We ran PET-OMAD-S (machine-learned potential) on WZn<sub>7</sub> [Fm-3m, no. 225] and found that its atomic volume is 14.1 Å3/atom.
We ran r²SCAN on VCo<sub>3</sub> [I4/mmm, no. 139] (remark: doubtful) and found that its formation energy is -0.05 eV per atom.
We ran GGA-PBEsol on CsRbReO<sub>4</sub> [I-4, no. 82] (remark: doubtful: two programs disagree under PBEsol) and found that its maximum atom-resolved spin moment is 0.557 μ_B.
When Al<sub>2</sub>Si<sub>2</sub>O<sub>7</sub> [Fd-3m, no. 227] is calculated with optB88-vdW, the reciprocal of the direction-averaged inverse hole effective mass is 1.408 m₀.
When HgZnSTe [R3m, no. 160] is calculated with GGA-PBEsol, the formation energy is -0.33 eV per atom.
When Al4CO4 [Cmc21] is calculated with r²SCANh, the photon energy at which the absorption coefficient reaches 10 μm⁻¹ is 5.966 eV, the power reflection coefficient at 589 nm is 7.638 %, the refractive index at 589 nm is 1.764, the 589 nm extinction coefficient is 0.000, the refractive index at 193 nm is 2.169 and the 193 nm extinction coefficient is 0.183. As measured, Al4CO4 (orthorhombic) has a refractive index of 2.01 (at 589 nm, greatest principal value).
When Y<sub>2</sub>Pd<sub>12</sub>BiP [I4/mmm, no. 139] is calculated with SevenNet-0 (machine-learned potential), the lowest ω<sub>opt</sub>(Γ) (< 0 if imaginary) is -100.8 cm^-1.
When Na<sub>2</sub>AgAuSe<sub>2</sub> [P-6m2, no. 187] is calculated with DFT-LDA, the formation energy is -0.54 eV per atom.
When TaW<sub>3</sub>Te<sub>8</sub> [P-6m2, no. 187] is calculated with N12 (remark: doubtful: it includes the strain energy of another functional's geometry), the formation energy is -0.22 eV per atom.
We ran DFT-LDA on Co<sub>6</sub>PdNi [Pmm2, no. 25] (remark: doubtful: it includes the strain energy of another functional's geometry) and found that its formation energy is 0.06 eV per atom.
When InGaCl<sub>6</sub> [C2, no. 5] is calculated with rev-vdW-DF2, the lowest ω<sub>opt</sub>(Γ) (< 0 if imaginary) is 69.10 cm^-1.
When willemite-II trisilicon tetranitride (+1.5% biaxial strain in the (001) plane, other dimensions held) is calculated with GGA-PBEsol (remark: without LO-TO splitting), the highest optical phonon frequency at Γ is 887 cm^-1. Experiment gives unstrained Si3N4 (P63/m) a highest zone-centre phonon of 1047 cm⁻¹ (Raman).
We ran GFN1-xTB (tight binding) on NbS<sub>2</sub> (niobium disulphide) [R-3m, no. 166] (-1.2% biaxial strain in the (0001) plane) and found that its mean density of states in a window of roughly ±0.2 eV centred on E<sub>F</sub> is 1.044 states/eV per atom, its ⟨v<sub>F</sub>⟩ is 2.097 10⁵ m/s, its strain energy is 1.012 meV per atom and its direction-averaged in-plane stress σ<sub>ip</sub> (positive for tension) is -1.181 GPa.
When TlHgSbBr6 [P312] is calculated with r²SCAN, the formation energy is -0.82 eV per atom.
When KMgCuSe<sub>2</sub> [P2/c, no. 13] is calculated with GGA-PBEsol, the average Se-site bond length (first coordination sphere) is 2.248 Å.
We ran GGA-PBEsol on delafossite copper(I) gallium oxide [R-3m, no. 166] (+1.5% uniaxial strain along [11-20]) and found that its electron band mass is 0.47 m₀.
When D03 Cu<sub>3</sub>Al is calculated with CHGNet 0.3.0 (machine-learned potential), the atomic volume is 12.4 Å3/atom.
We ran GGA-PBEsol on Ba<sub>2</sub>SnP<sub>2</sub> [Immm, no. 71] and found that its mean density of states in a window of roughly ±0.2 eV centred on E<sub>F</sub> is 0.235 states/eV per atom.
We ran PET-MAD-S 1.6+D3(BJ) (machine-learned potential) on CS<sub>2</sub> (carbon disulphide) [P4<sub>2</sub>/mnm, no. 136] (remark: doubtful: it relaxed to a cell whose proportions differ from the given one's by over 8%) and found that its stiffness matrix element C44 is 2.99 GPa and its ν<sub>VRH</sub> is 0.233.
We ran HSE on CsScS<sub>2</sub> [P6<sub>3</sub>/mmc, no. 194] (at 1 GPa) and found that its atomic volume is 25.3 Å3/atom.
We ran HSE on Cu<sub>2</sub>GeSe<sub>3</sub> (copper germanium selenide) [Cmc2<sub>1</sub>, no. 36] (-1.5% biaxial strain in the (010) plane, other dimensions held) and found that its calculated lowest direct bandgap is 1.044 eV, its strain energy is 4.683 meV per atom and its direction-averaged in-plane stress σ<sub>ip</sub> (positive for tension) is -2.308 GPa. Measurements on unstrained Cu2GeSe3 (Imm2) find a band gap of 0.78 eV (direct).
We ran GW (G₀W₀@PBE) on 2H-LiTaSe2 [P63/mmc] and found that its calculated bandgap energy is 0.97 eV.
We ran AM05 on ZrPtSi [Pnma, no. 62] (remark: doubtful: it includes the strain energy of another functional's geometry) and found that its formation energy is -1.25 eV per atom.
When CrFeH [Pmma, no. 51] (+0.75% biaxial strain in the (100) plane) is calculated with GAM, the atomic volume is 7.9 Å3/atom.
When FeNi<sub>9</sub>Cu<sub>2</sub> [P4/mmm, no. 123] (+2.4% uniaxial strain along [001]) is calculated with PBEsol+SOC, the total magnetic moment per atom is 0.61 Bohr magnetons per atom.
We ran revPBE0 on PS3F [Pc] and found that its calculated lowest direct bandgap is 4.222 eV.
We ran GGA-PBEsol on PbSi<sub>6</sub>CGe<sub>6</sub> [Cm, no. 8] (+0.5% biaxial strain in the (001) plane) and found that its atomic volume is 20.5 Å3/atom.
When AlBSb<sub>2</sub> [R3m, no. 160] is calculated with GGA-PBEsol, the mean density of states in a window of roughly ±0.2 eV centred on E<sub>F</sub> is 0.072 states/eV per atom.
We ran B3LYP+SOC on C4H9NO2Se [P-1] (at 1.5 GPa) and found that its calculated lowest direct bandgap is 5.560 eV.
When HgZn<sub>3</sub>S<sub>4</sub> [P3m1, no. 156] (+2% biaxial strain in the (0001) plane) is calculated with GGA-PBEsol (remark: without LO-TO splitting), the highest optical phonon frequency at Γ is 330 cm^-1.
We ran Stillinger-Weber (force field) on HgZn<sub>3</sub>Se<sub>2</sub>Te<sub>2</sub> [R3m, no. 160] and found that its lowest ω<sub>opt</sub>(Γ) (< 0 if imaginary) is 37.41 cm^-1.
When Cu<sub>2</sub>GaFeO<sub>4</sub> [P-6m2, no. 187] (+2.25% shear strain between [1-100] and [0001]) is calculated with HSE, the total magnetic moment per atom is 0.62 Bohr magnetons per atom.